{"formula": "LiMgF3", "sg": "Pm-3m", "xc": "PBEsol", "volume [Å³ per atom]": 11.6}
{"formula": "ScZnAlO₄", "sg": "R3m", "case": "-1.2% isotropic strain within the (0001) plane", "xc": "PET-OMat-S (machine-learned potential)", "volume [Å³ per atom]": 11.0}
{"formula": "Ba₂TiSnO₆", "sg": "Pmm2", "xc": "r2SCAN", "volume [Å³ per atom]": 13.6}
{"formula": "AlNb3", "sg": "R-3m", "xc": "PBEsol", "volume [Å³ per atom]": 17.0}
{"formula": "Cd₂Zn₃SeTe₄", "sg": "Imm2", "xc": "revPBE+D3", "volume [Å³ per atom]": 29.4}
{"formula": "Ba₃GaPO₇", "sg": "P6₃mc", "xc": "SevenNet-0 (machine-learned potential)", "volume [Å³ per atom]": 18.7}
{"formula": "ZrTiPd2Si4", "sg": "Pm", "xc": "r2SCAN", "volume [Å³ per atom]": 15.7}
{"formula": "Sn3N4", "sg": "I-43d", "xc": "PET-OMAD-S (machine-learned potential)", "volume [Å³ per atom]": 14.7}
{"formula": "L12 NbRu₃", "xc": "PBE", "volume [Å³ per atom]": 14.8}
{"formula": "vanadium pentoxide", "sg": "P1̄", "xc": "AM05", "volume [Å³ per atom]": 13.3, "observed": "V2O5 (Pmmn): volume 12.91 Å³/atom (diffraction)"}
{"formula": "rock-salt scandium phosphide", "sg": "Fm3̄m", "xc": "PBE", "volume [Å³ per atom]": 18.8, "observed": "volume 18.74 Å³/atom (diffraction)"}
{"formula": "ordered Ti₀.₅Zr₀.₅O₂", "sg": "R3̄m", "case": "under an applied pressure of 20 GPa", "xc": "PET-OMat-S (machine-learned potential)", "volume [Å³ per atom]": 9.6}